r2SCAN meta-GGA run on Tl6UO6 (space group R-3) finished: atomic volume = 20.7 Å³/atom
r²SCAN+rVV10 run on C16H18Br2N2NiO2S4 (space group P-1, triclinic) finished: atomic volume = 11.8 Å³/atom [measured: volume = 12.59 Å³/atom (293 K, diffraction)]
r2SCAN meta-GGA run on MnNi5Rh2 (space group Pbam, orthorhombic) finished: atomic volume = 11.9 Å³/atom
r2SCAN meta-GGA run on LaY2ZrN4 (space group P2/m, monoclinic) finished: atomic volume = 14.8 Å³/atom